Simulation summary

Experiment gives ZnS (P63mc) a band gap of 3.91 eV (2H, 2 K, gap at Gamma).
Q: What does hybrid DFT (HSE06) give for wurtzite ZnS (P63mc)?
A: The calculated VBM–CBM gap is 3.5 eV.

Q: What does PBE+D3(BJ) give for PbSiBi2 (R3m)?
A: The calculated VBM–CBM gap is 0.0 eV.

Task: estimate the HSE06@PBE result for SnTl2Cl6 (Fm-3m).
Answer: calculated VBM–CBM gap 3.7 eV

In experiments on SnSrO3 (Pnma) at ambient pressure, the band gap is 3.93 eV.
Q: What does DFT (r2SCAN) give for cubic perovskite SnSrO3 (under 5 GPa)?
A: The calculated VBM–CBM gap is 2.5 eV.

Experiment gives GaAs (F-43m) a band gap of 1.4 eV (cubic, 298 K).
Q: What does GW (G0W0@PBEsol) give for zinc-blende GaAs (F-43m)?
A: The calculated VBM–CBM gap is 1.3 eV.

Q: What does vdW-DF-cx give for Sr2CaTi2O7 (I4mm)?
A: The calculated VBM–CBM gap is 1.8 eV.

Q: What does B3LYP give for Cr3LiO8 (Pnnm) (ferromagnetic)?
A: The calculated VBM–CBM gap is 3.0 eV.

Q: What does DFT-PBE give for GaIn2Sb3 (P-3m1)?
A: The calculated VBM–CBM gap is 0.0 eV.

Q: What does DFT-PBEsol give for HfGe2Si3N8 (Cm) (+1.6% uniaxial strain parallel to [001])?
A: The calculated VBM–CBM gap is 1.4 eV.

In experiments on InLiO2 (I41/amd), the optical gap is 4.0 eV (from a Tauc plot, at an unstated temperature, by diffuse reflectance, on a powder).
Q: What does HSE06@PBE give for InLiO2 (I41/amd) ((001) biaxial strain, ε = -1.2%)?
A: The calculated VBM–CBM gap is 3.3 eV.

Task: estimate the hybrid DFT (HSE06) result for Mn2Cd3Te5 (R-3m) (spin-paired calculation).
Answer: calculated VBM–CBM gap 0.0 eV

Q: What does DFT-PBE give for Sr3EuSi8 (R32)?
A: The calculated VBM–CBM gap is 0.0 eV.

As measured, Li3N (P6/mmm) has a band gap of 2.2 eV (300 K).
Task: estimate the DFT-PBE result for alpha-Li3N.
Answer: calculated VBM–CBM gap 1.1 eV

Task: estimate the SCAN result for TiHfCSi (Pmn21) ((001) biaxial strain, ε = +1.2%).
Answer: calculated VBM–CBM gap 0.0 eV

Q: What does WC give for WMo3 (P2/m)?
A: The calculated VBM–CBM gap is 0.0 eV.

Q: What does DFT-PBE give for L12 PtFe3 (under 12 GPa)?
A: The calculated VBM–CBM gap is 0.0 eV.

Q: What does PBE+D3 give for ordered In0.8Al0.2N (C2/m)?
A: The calculated VBM–CBM gap is 0.5 eV.

Task: estimate the DFT-PBEsol result for Sn3Sb2Te6 (C2/m) ((010) in-plane biaxial strain of +1.5%, no out-of-plane cell relaxation).
Answer: calculated VBM–CBM gap 0.0 eV

Q: What does revTPSS give for Ti3W9Al4 (C2)?
A: The calculated VBM–CBM gap is 0.0 eV.

Q: What does GW (G0W0@PBE) give for ordered Ge0.5Si0.5O2 (Cmmm) (+1.5% uniaxial strain parallel to [100])?
A: The calculated VBM–CBM gap is 5.0 eV.

Experiment gives HgS (α (trigonal)) a band gap of 2.0 eV.
Task: estimate the hybrid DFT (HSE06) result for wurtzite HgS (B4-type starting model).
Answer: calculated VBM–CBM gap 0.4 eV

Task: estimate the PBE0@PBE result for NbTaO5 (P21/m) (under uniaxial strain of +2.4% in the [010] direction, other dimensions fixed).
Answer: calculated VBM–CBM gap 4.2 eV

Q: What does DFT (r2SCAN) give for Si5C4Ge (Imm2) (-2.25% biaxial strain in the (001) plane)?
A: The calculated VBM–CBM gap is 0.0 eV.

Q: What does DFT-PBEsol give for GaAlIn3As5 (Cm) (+1% uniaxial strain parallel to [010]) (remark: doubtful: the gap is so narrow that the bands may be crossed or inverted)?
A: The calculated VBM–CBM gap is 0.1 eV.